| Compound | Space group | Case | Functional | Result | lab value |
|---|---|---|---|---|---|
| RhPt3Si8(211) surface | Pm-3m, no. 221 | - | r2SCAN meta-GGA | work function Φ 4.8 eV | - |
| La8Zn7C8Sb | Cm, no. 8 | - | r2SCAN meta-GGA | theoretical band gap 0.0 eV | - |
| cubic barium metatitanate | Pm-3m, no. 221 | NSP calculation | r2SCAN meta-GGA | atomic volume 13 Å³ per atom | BaTiO3 (Pm-3m): volume 12.86 Å³/atom (diffraction) |
| AgHg2BS4(120) surface | Pmn21, no. 31 | - | r²SCAN+rVV10 | surface formation energy 0.4 J m⁻² | - |